Calculated properties

TaBa2N3 (C2/c)
functional: HSE06
lattice constant a: 6.174 Å
b: 11.84 Å
unit-cell parameter c: 13.28 Å
mass per unit volume: 6.812 g/cm3
average nearest-neighbor distance ⟨dNN⟩: 2.204 Å
interaxial angle β in the conventional cell: 91.09 deg
measured: a = 6.13, b = 11.815, c = 13.263 Å (single crystal, X-ray diffraction, on the paper's own axes)

SrPtGa3 (I4mm), Zn substituting for Pt, 1 in 5
functional: rev-vdW-DF2
mean density of states in a window of roughly ±0.4 eV centred on EF: 0.412 states/eV per atom

zirconium tungstate (Pmn2_1), Hf replacing Zr, 1/4 substitution
functional: HLE16
calculated maximum gap around the Fermi energy: 3.470 eV
calculated ε(lowest unoccupied) − ε(highest occupied): 3.470 eV
measured: undoped ZrW2O8 (P213): band gap 4.0 eV (powder)

GaAl3Mg4S10 (Cm)
functional: r2SCAN+D3(BJ)
average bond length from Ga to its 4 closest atoms: 2.303 Å
average bond length from Al to its 4 closest atoms: 2.278 Å

PdRh3Y4 (P4/mmm), neutral Rh vacancy (site 2 of 3), relative to the pure elements, supercell of 32 atoms
functional: PBEsol
E_f: 1.73 eV

HfSr2Te4 (010) (Pbam), slab thickness = 19.7 Å
functional: PET-OMAD-S (machine-learned potential)
specific surface energy: 0.47 J/m^2

RuMgO4 (P2_1/c)
functional: PBEsol
Debye characteristic temperature from elastic data: 609.4 K

NbTaTi2C4 (P4mm), Hf replacing Ti (site 1 of 2), 1/8 substitution
functional: optB88-vdW
mean density of states in a window of roughly ±0.4 eV centred on EF: 0.291 states/eV per atom